Calculated properties

crystal; symmetry; case; functional; result; experiment
Mo3GaC2; Pmc21; -; r2SCAN; energy of formation -0.05 eV per atom; -
monoclinic Ba₂SnO₃; P2₁/c; -; r2SCAN; computed least direct gap 2.55 eV; -
monoclinic CaFeIn₃O₄; C2/m; -; r2SCAN; volume 14.4 Å³ per atom; -
tetragonal Fe₉Co₄(110); I4/m; -; r2SCAN; work function 3.96 eV; -
AgZnGaSe3; Cm; -; r2SCAN+rVV10; net moment 0.00 μB per atom; -
triclinic Ca₂FeNbO₆; P1; -; r2SCAN; bulk modulus 163 GPa; -
cubic ScTi₂Mn; F-43m; -; r2SCAN; "density 4.39 g/cm³; energy above competing phases 24 meV/atom; cohesive energy 4.19 eV/atom; states at Fermi level 0.53 per eV per atom"; -
Cs4(OH)I3; P4mm; -; diffusion Monte Carlo on cohesion (with LDA's fixed nodes); cohesive energy by diffusion Monte Carlo 3.05 eV per atom; -
tetragonal YScZrO₅; P4mm; -; r2SCAN; "density 4.14 g/cm³; energy above competing phases 104 meV/atom; cohesive energy 7.24 eV/atom"; -
fluorite-type lanthanum dihydride; Fm-3m; -; r2SCAN; bulk modulus 64 GPa; bulk modulus = 66.7 GPa (at room temperature, by high-pressure x-ray diffraction)
cubic Zn₄Ge₅As₆Po; F-43m; -; r2SCAN; net moment 0.00 μB per atom; -
TcAs4; C2/c; (001) surface; r2SCAN; surface energy 0.73 J/m²; -
Ge2SiO6; P42/mnm; -; r2SCAN; energy of formation -2.16 eV per atom; -
FeMoO3; C2/m; -; r2SCANh; "computed least direct gap 1.06 eV; density 5.88 g/cm³"; -
tetragonal Cd₄AlPTe₄; P-42₁m; -; r2SCAN+rVV10; volume 31.6 Å³ per atom; -
hexagonal KAg₃P; P6₃/mmc; -; r2SCAN; net moment 0.00 μB per atom; -